Calculations on CoNi3SiGe3 in Pm with MACE-MPA-0 (machine-learned potential) yield a shear modulus (VRH average) of 65.68 GPa and an aggregate Young's modulus Y (VRH) of 171.5 GPa.
Calculations on NaCl-type GaN with MACE-MPA-0 (machine-learned potential) yield a shear modulus (VRH average) of 113.5 GPa, an aggregate Young's modulus Y (VRH) of 286.9 GPa, an elastic tensor component C11 of 285.8 GPa, an elastic tensor component C12 of 160.4 GPa, an elastic tensor component C44 of 168.9 GPa and a polycrystalline Poisson's ratio ν (Hill average) of 0.264. When GaN (P63mc) is measured, the Young's modulus is 295 GPa (nanoindentation) and the Poisson's ratio is 0.23 (biaxial strain, survey of literature data, x-ray lattice strain). When GaN (wurtzite, P63mc) is measured, the shear modulus is 121 GPa (single crystal, indentation).
With SevenNet-0+D3(BJ) (machine-learned potential), we obtain for SnCdMg2O4 in Pm a shear modulus (VRH average) of 39.15 GPa, an aggregate Young's modulus Y (VRH) of 103.5 GPa, a polycrystalline Poisson's ratio ν (Hill average) of 0.322, an aggregate compressional wave velocity VP of 5.155 km s⁻¹, a transverse elastic wave velocity in the polycrystal of 2.644 km s⁻¹ and an elastic Debye temperature θD of 377.5 K.
Calculations on TiWO4 in Cmmm with PET-OMAD-S (machine-learned potential) yield a shear modulus (VRH average) of 94.22 GPa and an aggregate Young's modulus Y (VRH) of 250.3 GPa.
Calculations on WSiC2 in Cm with SevenNet-0 (machine-learned potential) yield a shear modulus (VRH average) of 52.42 GPa, an aggregate Young's modulus Y (VRH) of 147.1 GPa, a polycrystalline Poisson's ratio ν (Hill average) of 0.403, an aggregate compressional wave velocity VP of 6.160 km s⁻¹, a transverse elastic wave velocity in the polycrystal of 2.479 km s⁻¹ and an elastic Debye temperature θD of 370.5 K.
Calculations on HgMn4O8 in C2/m with MACE-MPA-0 (machine-learned potential) (remark: doubtful) yield a shear modulus (VRH average) of 18.18 GPa, an aggregate Young's modulus Y (VRH) of 48.75 GPa, a polycrystalline Poisson's ratio ν (Hill average) of 0.341, an aggregate compressional wave velocity VP of 4.753 km s⁻¹, a transverse elastic wave velocity in the polycrystal of 2.334 km s⁻¹ and an elastic Debye temperature θD of 282.9 K.
With PET-MAD-S 1.6 (machine-learned potential), we obtain for Sc3TiN4 in Pm-3m a shear modulus (VRH average) of 178.0 GPa, an aggregate Young's modulus Y (VRH) of 422.6 GPa, an elastic tensor component C11 of 466.2 GPa, an elastic tensor component C12 of 104.3 GPa and an elastic tensor component C44 of 176.1 GPa.
Calculations on cubic BaF2 in Fm-3m with PET-MAD-S 1.6 (machine-learned potential) yield a shear modulus (VRH average) of 28.36 GPa, an aggregate Young's modulus Y (VRH) of 73.67 GPa, an elastic tensor component C11 of 95.35 GPa, an elastic tensor component C12 of 43.86 GPa, an elastic tensor component C44 of 30.25 GPa and a polycrystalline Poisson's ratio ν (Hill average) of 0.299. In experiments on it, the shear modulus is 25 GPa, the Young's modulus is 66.03 GPa (surface modulus of uncoated optical substrate), the C11 is 92.1 GPa (at 298 K, by ultrasonic pulse superposition, on a single crystal), the C12 is 40.6 GPa (fluorite, single crystal), the C44 is 25.68 GPa (single crystal, 298 K) and the Poisson's ratio is 0.31 (cubic, 293 K, polycrystal average from single-crystal data).
With GFN1-xTB (tight binding), we obtain for ordered AlP0.5As0.5 in R3m a shear modulus (VRH average) of 32.63 GPa, an aggregate Young's modulus Y (VRH) of 84.45 GPa, an elastic tensor component C11 of 120.0 GPa, an elastic tensor component C12 of 46.65 GPa, an elastic tensor component C13 of 38.28 GPa and an elastic tensor component C33 of 128.8 GPa.
Calculations on AgCoY2 in P4/mmm with PET-OMat-S (machine-learned potential) yield a shear modulus (VRH average) of 31.73 GPa, an aggregate Young's modulus Y (VRH) of 82.88 GPa, an elastic tensor component C11 of 122.8 GPa, an elastic tensor component C12 of 44.35 GPa, an elastic tensor component C13 of 52.38 GPa and an elastic tensor component C33 of 98.17 GPa.
With GFN1-xTB (tight binding), we obtain for cubic AlAs a shear modulus (VRH average) of 27.50 GPa, an aggregate Young's modulus Y (VRH) of 72.47 GPa, an elastic tensor component C11 of 89.19 GPa, an elastic tensor component C12 of 54.79 GPa and an elastic tensor component C44 of 37.67 GPa. Experiment gives it a shear modulus of 44 GPa, a Young's modulus of 116 GPa, a C11 of 119.9 GPa (zincblende), a C12 of 57.5 GPa (zincblende) and a C44 of 57.2 GPa (zinc blende, 300 K).
With PET-OMat-S (machine-learned potential), we obtain for HgCd3STe3 in Pmm2 a shear modulus (VRH average) of 13.69 GPa and an aggregate Young's modulus Y (VRH) of 36.57 GPa.
Calculations on Na4RbK3Se4 in P-43m with PET-OMat-S (machine-learned potential) yield a shear modulus (VRH average) of 3.00 GPa, an aggregate Young's modulus Y (VRH) of 8.56 GPa, an elastic tensor component C11 of 35.16 GPa, an elastic tensor component C12 of 11.71 GPa and an elastic tensor component C44 of 0.59 GPa.
With GFN1-xTB (tight binding), we obtain for Al3PAs2 in Imm2 (on the lattice of Ga3PAs2) a shear modulus (VRH average) of 28.15 GPa, an aggregate Young's modulus Y (VRH) of 68.87 GPa, a polycrystalline Poisson's ratio ν (Hill average) of 0.223, an aggregate compressional wave velocity VP of 5.056 km s⁻¹, a transverse elastic wave velocity in the polycrystal of 3.019 km s⁻¹ and an elastic Debye temperature θD of 347.5 K.
Calculations on ordered In0.5Sc0.5N in P4/mmm with PBEsol yield a shear modulus (VRH average) of 120.8 GPa, an aggregate Young's modulus Y (VRH) of 300.2 GPa, an elastic tensor component C11 of 381.9 GPa, an elastic tensor component C12 of 83.37 GPa and an elastic tensor component C13 of 127.2 GPa.
With PET-OMat-S (machine-learned potential), we obtain for Al2GaSc3N6 in P3m1 a shear modulus (VRH average) of 63.81 GPa, an aggregate Young's modulus Y (VRH) of 168.1 GPa, an elastic tensor component C11 of 250.0 GPa, an elastic tensor component C12 of 109.9 GPa, an elastic tensor component C13 of 114.1 GPa and an elastic tensor component C33 of 209.9 GPa.
Calculations on ZnSnAs2 in R3m with SevenNet-l3i5 (machine-learned potential) yield a shear modulus (VRH average) of 17.06 GPa, an aggregate Young's modulus Y (VRH) of 45.90 GPa, a ΔE relative to I-42d of 30.93 meV per atom, a polycrystalline Poisson's ratio ν (Hill average) of 0.345, an aggregate compressional wave velocity VP of 3.704 km s⁻¹ and a transverse elastic wave velocity in the polycrystal of 1.800 km s⁻¹. In the lab, ZnSnAs2 (I-42d) shows a Young's modulus of 97.7 GPa and a transverse speed of sound of 2.49 km/s.
With SevenNet-0 (machine-learned potential), we obtain for Rb2PbCl6 in Fm-3m a shear modulus (VRH average) of 2.61 GPa, an aggregate Young's modulus Y (VRH) of 7.06 GPa, an elastic tensor component C11 of 10.53 GPa, an elastic tensor component C12 of 6.53 GPa, an elastic tensor component C44 of 3.13 GPa and a polycrystalline Poisson's ratio ν (Hill average) of 0.350.
With LDA, we obtain for AuRb in Pm-3m (on the lattice of CsAu) a shear modulus (VRH average) of 8.01 GPa, an aggregate Young's modulus Y (VRH) of 19.91 GPa, an elastic tensor component C11 of 20.83 GPa, an elastic tensor component C12 of 8.92 GPa, an elastic tensor component C44 of 9.77 GPa and a polycrystalline Poisson's ratio ν (Hill average) of 0.242.
Calculations on ordered In0.25Ga0.75N in Pm-3m with PBE yield a shear modulus (VRH average) of 115.9 GPa, an aggregate Young's modulus Y (VRH) of 287.9 GPa, an elastic tensor component C11 of 278.4 GPa, an elastic tensor component C12 of 139.6 GPa, an elastic tensor component C44 of 163.5 GPa and a polycrystalline Poisson's ratio ν (Hill average) of 0.242.
Calculations on LiAuTe in Fddd with PET-OMAD-S (machine-learned potential) yield a shear modulus (VRH average) of 5.66 GPa and an aggregate Young's modulus Y (VRH) of 15.83 GPa.
Calculations on Fe in Fm-3m with PET-OMat-S (machine-learned potential) yield a shear modulus (VRH average) of 99.83 GPa, an aggregate Young's modulus Y (VRH) of 229.0 GPa, an elastic tensor component C11 of 168.1 GPa, an elastic tensor component C12 of 78.24 GPa, an elastic tensor component C44 of 169.0 GPa and a polycrystalline Poisson's ratio ν (Hill average) of 0.147. Measurements on Fe (Im-3m) find a Young's modulus of 197 GPa (refined iron). Measurements on Fe (bcc, Im-3m) find a shear modulus of 81 GPa. Measurements on Fe (α, bcc, Im-3m) find a Poisson's ratio of 0.28.
With PET-OMat-S (machine-learned potential), we obtain for ordered Sc0.625Al0.375N in Pm a shear modulus (VRH average) of 142.0 GPa and an aggregate Young's modulus Y (VRH) of 346.9 GPa.
Calculations on AuLi3 in Fm-3m with PET-MAD-S 1.6 (machine-learned potential) yield a shear modulus (VRH average) of 10.85 GPa, an aggregate Young's modulus Y (VRH) of 29.67 GPa, an elastic tensor component C11 of 40.61 GPa, an elastic tensor component C12 of 35.47 GPa, an elastic tensor component C44 of 25.16 GPa and a polycrystalline Poisson's ratio ν (Hill average) of 0.367.
With MACE-MPA-0 (machine-learned potential), we obtain for HgMg2S2Se in Cm a shear modulus (VRH average) of 16.73 GPa, an aggregate Young's modulus Y (VRH) of 45.13 GPa, a polycrystalline Poisson's ratio ν (Hill average) of 0.348, an aggregate compressional wave velocity VP of 4.133 km s⁻¹, a transverse elastic wave velocity in the polycrystal of 1.993 km s⁻¹ and an elastic Debye temperature θD of 225.8 K.
With Stillinger-Weber (force field), we obtain for HgZnS2 in R3m a shear modulus (VRH average) of 28.25 GPa, an aggregate Young's modulus Y (VRH) of 76.45 GPa, an elastic tensor component C11 of 131.5 GPa, an elastic tensor component C12 of 66.23 GPa, an elastic tensor component C13 of 63.92 GPa and an elastic tensor component C33 of 130.1 GPa.
With GFN1-xTB (tight binding), we obtain for CSi5 in P3m1 a shear modulus (VRH average) of 43.92 GPa, an aggregate Young's modulus Y (VRH) of 113.6 GPa, an elastic tensor component C11 of 136.3 GPa, an elastic tensor component C12 of 69.53 GPa, an elastic tensor component C13 of 51.70 GPa and an elastic tensor component C33 of 215.3 GPa.
With PET-OMat-S (machine-learned potential), we obtain for In8Mn4La in I4/mmm a shear modulus (VRH average) of 46.08 GPa, an aggregate Young's modulus Y (VRH) of 126.5 GPa, an elastic tensor component C11 of 210.6 GPa, an elastic tensor component C12 of 129.6 GPa, an elastic tensor component C13 of 134.3 GPa and an elastic tensor component C33 of 282.8 GPa.
Calculations on ZnSnO3 in C2/m with PBEsol yield a shear modulus (VRH average) of 47.20 GPa and an aggregate Young's modulus Y (VRH) of 126.2 GPa.
With Stillinger-Weber (force field), we obtain for ordered Cd0.5Zn0.5Se in R3m a shear modulus (VRH average) of 30.04 GPa, an aggregate Young's modulus Y (VRH) of 77.27 GPa, an elastic tensor component C11 of 112.5 GPa, an elastic tensor component C12 of 43.00 GPa, an elastic tensor component C13 of 34.60 GPa and an elastic tensor component C33 of 95.82 GPa.
With PET-OMat-S (machine-learned potential), we obtain for CGeSi14 in P-4m2 a shear modulus (VRH average) of 61.57 GPa, an aggregate Young's modulus Y (VRH) of 150.7 GPa, an elastic tensor component C11 of 181.7 GPa, an elastic tensor component C12 of 30.89 GPa, an elastic tensor component C13 of 60.00 GPa and an elastic tensor component C33 of 154.1 GPa.
With GFN1-xTB (tight binding), we obtain for NbRu3O8 in Cmmm a shear modulus (VRH average) of 62.70 GPa and an aggregate Young's modulus Y (VRH) of 165.1 GPa.